Calculated properties

We ran PBE on a sheet of Nb1 Se2 and found that its WF is 4.91 eV. When monoclinic Al1 Ga1 In1 N3 (space group Cm, #8) (uniaxial [100] strain of +3%) is calculated with PBE, the total energy per atom referenced to zero strain is 7.498 meV per atom and the uniaxial tensile stress (negative in compression) is 6.388 GPa. We ran r2SCAN on orthorhombic Cu4 Nb1 Ti1 (space group Amm2, #38) (biaxially strained by +1% in the (001) plane) and found that its unit-cell edge length a is 4.413 angstrom, its b-axis lattice constant is 8.243 angstrom, its lattice constant c is 4.487 angstrom, its volumetric mass density is 8.037 g cm⁻³, its average nearest-neighbor distance ⟨dNN⟩ is 2.566 angstrom and its smallest first-neighbour distance of copper is 2.538 angstrom. When rhombohedral Ni1 O3 Sn1 (space group R3c, #161) is calculated with HSE06, the computed lowest direct bandgap is 3.032 eV and the largest local magnetic moment (spin contribution) is 1.697 μ_B. We ran PET-OMat-S (machine-learned potential) on hcp Pd (space group P6_3/mmc, #194) and found that its lowest ω_opt(Γ) (< 0 if imaginary) is 71.38 cm⁻¹. We ran PET-OMat-S (machine-learned potential) on orthorhombic Co2 Fe3 Mn1 (space group Cmmm, #65) and found that its bulk modulus K is 193 GPa. When Ba2PbSnO6 (space group P4/mmm) (-0.5% biaxial strain in the (001) plane) is calculated with LDA (remark: doubtful), the density of states within about 0.2 eV of the Fermi energy is 0.068 states/eV per atom. When a sheet of Bi1 Hg1 S2 Se1 is calculated with HSE06@PBE, the electron affinity χ is 4.05 eV. We ran PBEsol on yavapaiite-type BaMoP2O8 (uniaxial [001] strain of -1%) and found that its largest local magnetic moment (spin contribution) is 1.662 μ_B, its total energy per atom referenced to zero strain is 0.457 meV per atom and its uniaxial tensile stress (negative in compression) is -0.819 GPa. Measurements on unstrained BaMoP2O8 (monoclinic yavapaiite-type, C2/m) find an ordered moment of 1.42 μB (for Mo, 1.5 K, neutron powder diffraction). We ran PET-OMat-S (machine-learned potential) on monoclinic Cd4 Mg3 Se1 Te6 (space group Cm, #8) and found that its lowest ω_opt(Γ) (< 0 if imaginary) is 30.26 cm⁻¹. We ran HSE06@PBE on orthorhombic ordered SnS1.5Se0.5 (space group Imm2, #44) and found that its computed electronic band gap is 1.33 eV. We ran MACE-MPA-0 (machine-learned potential) on cubic Hf1 Ru1 Si1 (space group F-43m, #216) (remark: without LO-TO splitting) and found that its highest optical phonon frequency at Γ is 246 cm⁻¹. When a sheet of ordered Bi2Se1.5Te1.5 is calculated with revTPSS (remark: doubtful), the ionization potential is 5.52 eV. We ran MACE-MPA-0 (machine-learned potential) on rhombohedral Ca1 Ni1 O2 (space group R-3m, #166) and found that its bulk modulus K is 146 GPa. When trigonal C6 Si5 Sn1 (space group P3m1, #156) (biaxially strained by +2.4% in the (0001) plane) is calculated with MACE-MPA-0 (machine-learned potential), the total energy per atom referenced to zero strain is 17.98 meV per atom and the avg. in-plane stress (+ = tension) is 10.01 GPa. When hexagonal Ta1 Te2 (space group P6_3/mmc, #194) is calculated with r²SCAN+rVV10, the E_f is -0.39 eV per atom. When a sheet of In1 Te1 (in the unit cell of InSe) is calculated with PBEsol, the ionization potential is 4.81 eV. When NbTi3Si4 (space group Pmmm) is calculated with PBEsol, the atomic volume is 14.5 A^3/atom. We ran PBE on monoclinic C1 N1 Nb1 Ta1 (space group Cm, #8) (uniaxial [100] strain of +2.4%) and found that its unit-cell edge length a is 7.929 angstrom, its b-axis lattice constant is 2.995 angstrom, its lattice constant c is 5.248 angstrom, its volumetric mass density is 10.96 g cm⁻³, its average nearest-neighbor distance ⟨dNN⟩ is 2.222 angstrom and its smallest first-neighbour distance of niobium is 2.213 angstrom. When monoclinic Co4 Si4 Ti1 Zr1 (space group C2/m, #12) is calculated with PET-OMat-S (machine-learned potential) (remark: without LO-TO splitting), the highest optical phonon frequency at Γ is 504 cm⁻¹. We ran AM05 on AgBi2 (space group R-3m) and found that its (ρλ)_c is 12.17 10⁻¹⁶ Ω m². We ran LDA on rhombohedral Ga2 In1 O6 Sc1 (space group R3, #146) (biaxially strained by +1.5% in the (0001) plane) and found that its hole effective mass mh* harmonically averaged over directions is 1.969 m0. We ran MACE-MPA-0 (machine-learned potential) on trigonal Ca1 Cd1 Fe5 Zn5 (space group P3m1, #156) and found that its lowest ω_opt(Γ) (< 0 if imaginary) is 36.01 cm⁻¹. When monoclinic As3 Sb1 Ta5 (space group Cm, #8) (biaxially strained by +1% in the (001) plane) is calculated with CHGNet 0.3.0 (machine-learned potential), the total energy per atom referenced to zero strain is 0.928 meV per atom and the avg. in-plane stress (+ = tension) is 0.744 GPa.